Formula & Symmetry & System & Theory & Remark & Result & experimental value \\
\hline
TiO2-II & Pbcn & +1.2% biaxial strain in the (010) plane & GFN1-xTB (tight binding) & - & average volume per atom 9.3 A^3/atom & unstrained TiO2 (P42/mnm): volume 10.40 Å³/atom (diffraction) \\
GaAl6N7 & R3m, no. 160 & ε_biax = +1% in the (0001) plane & PBEsol & - & hole effective mass m_h* harmonically averaged over directions 0.737 m₀; energy difference ΔE with respect to the unstrained lattice 3.055 meV per atom; mean biaxial stress (tension positive) 4.681 GPa & - \\
SnO & - & sheet & r2SCAN+D3(BJ) & - & conduction band minimum below the vacuum level 2.30 eV & - \\
ZrO2 & Pca2_1, no. 29 & -1.6% uniaxial strain parallel to [001] & PBE & - & longest Zr bond length in the first coordination shell 2.286 Å; mean transverse normal strain 0.365 % & - \\
SiO2 & P6_222, no. 180 & ε_biax = +3% in the (10-10) plane & BKS (force field) & - & average volume per atom 14.1 A^3/atom & unstrained SiO2 (P6222): volume 13.23 Å³/atom (diffraction) \\
Al8AsP3Sb4 & R3m, no. 160 & +1% uniaxial strain parallel to [11-20] & HSE06@PBE & - & computed band gap 0.96 eV & - \\
VCoSi & F-43m, no. 216 & (001) biaxial strain, ε_∥ = +3%, ε_⊥ = 0 & r²SCAN & without LO-TO splitting & ω_max(Γ) 351 1/cm & - \\
HfSnTe4 & P3m1, no. 156 & - & r²SCAN & - & computed band gap 0.00 eV & - \\
SrC2-II & C2/c, no. 15 & -2% uniaxial strain parallel to [001] & LDA & - & average volume per atom 18.0 A^3/atom & unstrained SrC2 (C2/c): volume 19.25 Å³/atom (diffraction) \\
MgHgSnGeO6 & R3, no. 146 & - & PW91 & doubtful: it includes the strain energy of another functional's geometry & ΔE_f -1.58 eV per atom & - \\
B1 CaO & - & - & PBEsol & - & one-third of the trace of the high-frequency dielectric tensor 3.847; directionally averaged long-wavelength refractive index 1.961; birefringence n_∥ − n_⊥ relative to the optic axis 0.000 & electronic permittivity 3.27, refractive index 1.837 (cubic, 293 K) \\
AlBN2 & Cm, no. 8 & (100) biaxial strain, ε_∥ = +1.6%, ε_⊥ = 0 & HSE06@PBE & - & computed E_g (direct) 4.697 eV & - \\
AlBiO3 & R-3 & - & optB88-vdW & doubtful: it includes the strain energy of another functional's geometry & ΔE_f -2.31 eV per atom & - \\
MoSeS & C2/m, no. 12 & - & HSE06@PBE & - & computed band gap 1.35 eV & MoSeS (P3m1): band gap 1.96 eV (film, 1 layer, 13 K, scanning tunnelling spectroscopy) \\
GeSe & - & 2D sheet, uniaxial strain of +1.6% in the sheet plane, transverse to the shortest primitive vector, no Poisson relaxation & PBE & doubtful & ionization potential 6.04 eV & - \\
KInTi2O6 & I-42m, no. 121 & P = 4 GPa & PW91 & - & m_e* 0.47 m₀ & - \\